DFT results

monoclinic KYbW / RPBE / heat of formation: -2.25 eV per atom
YbAl2 in Fd-3m / r²SCAN+D3 / heat of formation: -0.50 eV per atom
K2Mn(SO4)2·2H2O in P-1 / optB88-vdW / heat of formation: -1.57 eV per atom [measured: K2Mn(SO4)2(H2O)2 (phase not stated): formation enthalpy = -743.7 kcal/mol (298 K)]
potassium fluoride in Fm-3m / HSE06 / heat of formation: -2.79 eV per atom [measured: formation enthalpy = -567 kJ/mol (298.15 K, National Bureau of Standards evaluated thermochemical data)]
FeLa4Sb2S10 in Pbcm / revPBE / heat of formation: -1.33 eV per atom
cubic Laves phase LaAl2 in Fd-3m / SCAN / heat of formation: -0.54 eV per atom [measured: formation enthalpy = -36 kcal/mol (298 K)]
LaOBr in P4/nmm / PBE (remark: it relaxed far from the starting structure) / heat of formation: -2.99 eV per atom
ThSi2-type barium digermanide / vdW-DF2 / heat of formation: -0.53 eV per atom